DFT results

FeReN2 [P-6m2] was studied in r2SCAN meta-GGA, where its max. atomic moment equals 2.94 Bohr magnetons, its volume magnetization μ0M equals 0.84 T and its magnitude of the spin polarization at the Fermi level equals 55 %.
Gd3CNH2 [P-3m1] was studied in r2SCAN+rVV10, where its max. atomic moment equals 6.94 Bohr magnetons, its volume magnetization μ0M equals 2.35 T, its magnitude of the spin polarization at the Fermi level equals 100 % and its energy change from FM to the most stable non-FM ordering equals 1 meV per magnetic atom.
Within r2SCAN meta-GGA, AgCrS₂ [Fd3̄m] is found to have a max. atomic moment of 2.89 Bohr magnetons, a volume magnetization μ0M of 0.51 T and an energy change from FM to the most stable non-FM ordering of 11 meV per magnetic atom. In the lab, AgCrS2 (R3m) shows an ordered moment of 2.66 μB (for Cr, 1.5 K, neutron powder diffraction).
K₄ZnFe₂GeS₈ [P2] was studied in r2SCAN meta-GGA, where its max. atomic moment equals 3.33 Bohr magnetons, its volume magnetization μ0M equals 0.00 T and its energy change from FM to the most stable non-FM ordering equals -537 meV per magnetic atom.
Within r2SCAN+rVV10, Zr₂MoO₆ [P1̄] is found to have a max. atomic moment of 0.61 Bohr magnetons, a volume magnetization μ0M of 0.00 T and an energy change from FM to the most stable non-FM ordering of -57 meV per magnetic atom.
Within r2SCAN meta-GGA, USi [Imma] is found to have a max. atomic moment of 1.05 Bohr magnetons, a volume magnetization μ0M of 0.00 T, a magnitude of the spin polarization at the Fermi level of 0.0 % and an energy change from FM to the most stable non-FM ordering of -19 meV per magnetic atom.
Within r2SCAN meta-GGA, Mn₂MoGe [I4/mmm] is found to have a max. atomic moment of 3.45 Bohr magnetons, a volume magnetization μ0M of 0.00 T, a magnitude of the spin polarization at the Fermi level of 0.0 % and an energy change from FM to the most stable non-FM ordering of -106.2 meV per magnetic atom.
Within r2SCAN meta-GGA, YNiPt₂ [R3̄m] is found to have a max. atomic moment of 0.57 Bohr magnetons, a volume magnetization μ0M of 0.10 T, a magnitude of the spin polarization at the Fermi level of 10 % and an energy change from FM to the most stable non-FM ordering of 21 meV per magnetic atom.
Within GGA-PBEsol, LiFeSn [P4/nmm] is found to have a max. atomic moment of 1.87 Bohr magnetons, a volume magnetization μ0M of 0.00 T, a magnitude of the spin polarization at the Fermi level of 0.0 % and an energy change from FM to the most stable non-FM ordering of -6 meV per magnetic atom.
Within r2SCAN meta-GGA, Na₄Mo₅O₁₆ [I4/mmm] (remark: the magnetic order is undecided) is found to have a max. atomic moment of 0.20 Bohr magnetons, a volume magnetization μ0M of 0.03 T and a magnitude of the spin polarization at the Fermi level of 6 %.
Pb₂VF₆ [Fm3̄m] was studied in r2SCAN meta-GGA (remark: the magnetic order is undecided), where its max. atomic moment equals 1.98 Bohr magnetons, its volume magnetization μ0M equals 0.00 T and its energy change from FM to the most stable non-FM ordering equals 0.0 meV per magnetic atom.
Within r2SCAN meta-GGA, TlMn₂ScSe₄ [P3̄m1] is found to have a max. atomic moment of 4.23 Bohr magnetons, a volume magnetization μ0M of 0.00 T and an energy change from FM to the most stable non-FM ordering of -98 meV per magnetic atom.
AgMnCl₃ [Cmc2₁] was studied in r2SCAN+rVV10, where its max. atomic moment equals 4.40 Bohr magnetons, its volume magnetization μ0M equals 0.00 T and its energy change from FM to the most stable non-FM ordering equals -27 meV per magnetic atom.
Within r2SCAN meta-GGA, FeSiO₃(OH) [Pm] is found to have a max. atomic moment of 3.79 Bohr magnetons, a volume magnetization μ0M of 0.00 T and an energy change from FM to the most stable non-FM ordering of -64 meV per magnetic atom.
CoMnF₈ [Imm2] was studied in r2SCAN+U, where its max. atomic moment equals 2.37 Bohr magnetons, its volume magnetization μ0M equals 0.42 T and its energy change from FM to the most stable non-FM ordering equals 5 meV per magnetic atom.
CaMoF₆ [P4₂/mcm] was studied in r2SCAN+U, where its max. atomic moment equals 1.12 Bohr magnetons, its volume magnetization μ0M equals 0.00 T and its energy change from FM to the most stable non-FM ordering equals -2 meV per magnetic atom.